{"compound": "CaH2O2", "space_group": "P-3m1", "system": "P substituting for O, 1 in 12", "method": "PBE0", "calculated widest gap near the Fermi level [eV]": 2.441, "calculated gap between filled and empty levels [eV]": 1.766, "net spin moment of the cell [μB]": 1, "largest spin moment on one atom [μB]": 0.079}
{"compound": "MoWS2Se2", "space_group": "Pm, #6", "system": "point defect Ta_Mo (site 2 of 2), substitution level 1/4", "method": "HSE03", "remark": "doubtful", "calculated widest gap near the Fermi level [eV]": 0.842, "net spin moment of the cell [μB]": 0.250, "largest spin moment on one atom [μB]": 0.045, "observed": "MoWS2Se2 (alloy, P63/mmc): optical gap 1.74 eV (nanostructure, UV-Vis absorbance)"}
{"compound": "monoclinic bismuth antimonate", "method": "PBE", "calculated widest gap near the Fermi level [eV]": 2.375, "calculated gap between filled and empty levels [eV]": 2.375}
{"compound": "Li2Se (lithium selenide)", "space_group": "Immm, #71", "system": "neutral point defect V_Se, (110)-oriented, in-plane biaxial strain of +0.5%, supercell size 24 atoms", "method": "PBE", "calculated widest gap near the Fermi level [eV]": 1.132, "calculated gap between filled and empty levels [eV]": 1.095}
{"compound": "HfSi3O8", "space_group": "C2/m, #12", "system": "point defect N_O (site 2 of 3), doped with 12.5% nitrogen", "method": "PBEsol", "calculated widest gap near the Fermi level [eV]": 2.472, "calculated gap between filled and empty levels [eV]": 0.391}
{"compound": "Pt2KS3", "space_group": "R-3m, #166", "method": "PBE0@PBE", "calculated widest gap near the Fermi level [eV]": 2.802, "calculated gap between filled and empty levels [eV]": 2.802}
{"compound": "Al2Ga4P5As", "space_group": "Pmm2, #25", "method": "PBE+D3(BJ)", "calculated widest gap near the Fermi level [eV]": 1.461, "calculated gap between filled and empty levels [eV]": 1.461}
{"compound": "ScInO3", "space_group": "R32, #155", "system": "neutral point defect V_O (site 1 of 2), 40-atom simulation cell", "method": "r2SCAN", "calculated widest gap near the Fermi level [eV]": 2.595, "calculated gap between filled and empty levels [eV]": 2.595}
{"compound": "Al8P3As5", "space_group": "Cm, #8", "system": "neutral point defect V_As (site 1 of 5), 32-atom simulation cell", "method": "MS2", "calculated widest gap near the Fermi level [eV]": 0.597, "calculated gap between filled and empty levels [eV]": 0.000}
{"compound": "GeS", "system": "sheet", "method": "LDA", "calculated widest gap near the Fermi level [eV]": 1.177, "calculated gap between filled and empty levels [eV]": 1.177}
{"compound": "Cu4ICl3", "space_group": "R3m", "system": "Se substituting for I, under -1% of biaxial strain in the (111) plane (on the ordered crystal's own axes), 1 in 4", "method": "LDA", "calculated widest gap near the Fermi level [eV]": 0.485, "calculated gap between filled and empty levels [eV]": 0.000}
{"compound": "Si5Ge4Sn", "space_group": "Imm2, #44", "system": "point defect C_Ge (next to 4 Ge), substitution level 1/20", "method": "PBE0@PBE", "calculated widest gap near the Fermi level [eV]": 1.164, "calculated gap between filled and empty levels [eV]": 1.164}
{"compound": "InGa7Se8", "space_group": "P3m1", "method": "r²SCAN+D3(BJ)", "calculated widest gap near the Fermi level [eV]": 1.085, "calculated gap between filled and empty levels [eV]": 1.085}
{"compound": "SnGe2Si3N8", "space_group": "Pm", "system": "C substituting for N (site 2 of 8), 12.5% C", "method": "r2SCAN", "remark": "doubtful", "calculated widest gap near the Fermi level [eV]": 0.700}
{"compound": "LaKSiS4", "space_group": "P2_1/m, #11", "method": "HSE06", "calculated widest gap near the Fermi level [eV]": 3.608, "calculated gap between filled and empty levels [eV]": 3.608}
{"compound": "TiSiC2", "space_group": "R3m, #160", "system": "point defect Hf_Ti, (0001) biaxial strain ε∥ = -1% (ordered-cell indexing), 1 of 16 sublattice sites", "method": "PBE", "calculated widest gap near the Fermi level [eV]": 1.212, "calculated gap between filled and empty levels [eV]": 1.212}
{"compound": "LuF3 (lutetium fluoride)", "space_group": "P-3m1, #164", "method": "HSE06@PBE", "calculated widest gap near the Fermi level [eV]": 9.787, "calculated gap between filled and empty levels [eV]": 9.787}
{"compound": "GaAlN2", "space_group": "Cm, #8", "system": "-1% biaxial strain in the (11-20) plane", "method": "r²SCAN+D4", "calculated widest gap near the Fermi level [eV]": 3.452, "calculated gap between filled and empty levels [eV]": 3.452}
{"compound": "Zn3CdO4", "space_group": "P3m1, #156", "method": "PBE+U", "calculated widest gap near the Fermi level [eV]": 0.418, "calculated gap between filled and empty levels [eV]": 0.418, "observed": "Zn3CdO4 (alloy, P63mc): band gap 2.46 eV (film, near-band-edge luminescence)"}
{"compound": "SnSi7Ge8", "space_group": "P1, #1", "method": "PBEsol", "calculated widest gap near the Fermi level [eV]": 0.332, "calculated gap between filled and empty levels [eV]": 0.332}
{"compound": "orthorhombic cadmium diphosphide", "system": "neutral point defect V_P (site 1 of 2), 24-atom simulation cell", "method": "PBEsol+D3(BJ)", "remark": "doubtful: the moment doesn't fit the electron count, so bands are partly filled on this k-mesh", "calculated widest gap near the Fermi level [eV]": 0.458, "calculated gap between filled and empty levels [eV]": 0.000, "observed": "undoped CdP2 (phase not stated): band gap 2.02 eV"}
{"compound": "defect chalcopyrite mercury gallium selenide", "method": "HSE06@PBE", "calculated widest gap near the Fermi level [eV]": 1.893, "calculated gap between filled and empty levels [eV]": 1.893, "observed": "band gap 1.95 eV"}
{"compound": "hexagonal gallium phosphide", "system": "-1.5% biaxial strain in the (0001) plane", "method": "PBE0@PBE", "calculated widest gap near the Fermi level [eV]": 2.742, "calculated gap between filled and empty levels [eV]": 2.742, "observed": "GaP (P63mc): band gap 2.19 eV (nanostructure, film, 10 K, photoluminescence excitation)"}
{"compound": "SnGe7Se8", "space_group": "Cm, #8", "system": "point defect Bi_Se (site 6 of 6), substitution level 1/16", "method": "r2SCAN", "calculated widest gap near the Fermi level [eV]": 0.742, "calculated gap between filled and empty levels [eV]": 0.000}
{"compound": "InAs (indium arsenide)", "system": "neutral point defect As_In, 32-atom simulation cell", "method": "PBE+D3", "calculated widest gap near the Fermi level [eV]": 0.306, "calculated gap between filled and empty levels [eV]": 0.306, "observed": "undoped InAs (zinc blende, F-43m): band gap 0.36 eV"}
{"compound": "BaTiO3 (barium titanate)", "space_group": "Pm, #6", "system": "neutral point defect O_i, (001)-oriented, in-plane biaxial strain of -1%, supercell size 30 atoms", "method": "B3LYP", "calculated widest gap near the Fermi level [eV]": 3.635, "calculated gap between filled and empty levels [eV]": 3.635, "observed": "BaTiO3 (P4mm): band gap 3.1 eV (undoped, approximate)"}
{"compound": "ZnMgTe2", "space_group": "P3m1, #156", "system": "point defect As_Te (site 5 of 6), doped with 5.56% arsenic", "method": "HSE06", "calculated widest gap near the Fermi level [eV]": 2.189, "calculated gap between filled and empty levels [eV]": 0.000}
{"compound": "GaAlSb2", "space_group": "R3m", "method": "PBEsol", "calculated widest gap near the Fermi level [eV]": 0.342, "calculated gap between filled and empty levels [eV]": 0.342}
{"compound": "AlScIn2N4", "space_group": "Pm, #6", "method": "PBEsol", "calculated widest gap near the Fermi level [eV]": 0.973, "calculated gap between filled and empty levels [eV]": 0.973}
{"compound": "NaMnO2 (sodium manganese dioxide)", "space_group": "P-1, #2", "system": "neutral point defect Li_i, 24-atom simulation cell", "method": "PBEsol", "calculated widest gap near the Fermi level [eV]": 1.061, "calculated gap between filled and empty levels [eV]": 0.000}
{"compound": "Zn2SSe", "space_group": "P3m1, #156", "method": "HSE06@PBE", "calculated widest gap near the Fermi level [eV]": 2.644, "calculated gap between filled and empty levels [eV]": 2.644}
{"compound": "ZrHf2S4Se2", "space_group": "C2/m, #12", "system": "neutral point defect S_Se, 27-atom simulation cell", "method": "LDA", "calculated widest gap near the Fermi level [eV]": 0.492, "calculated gap between filled and empty levels [eV]": 0.492}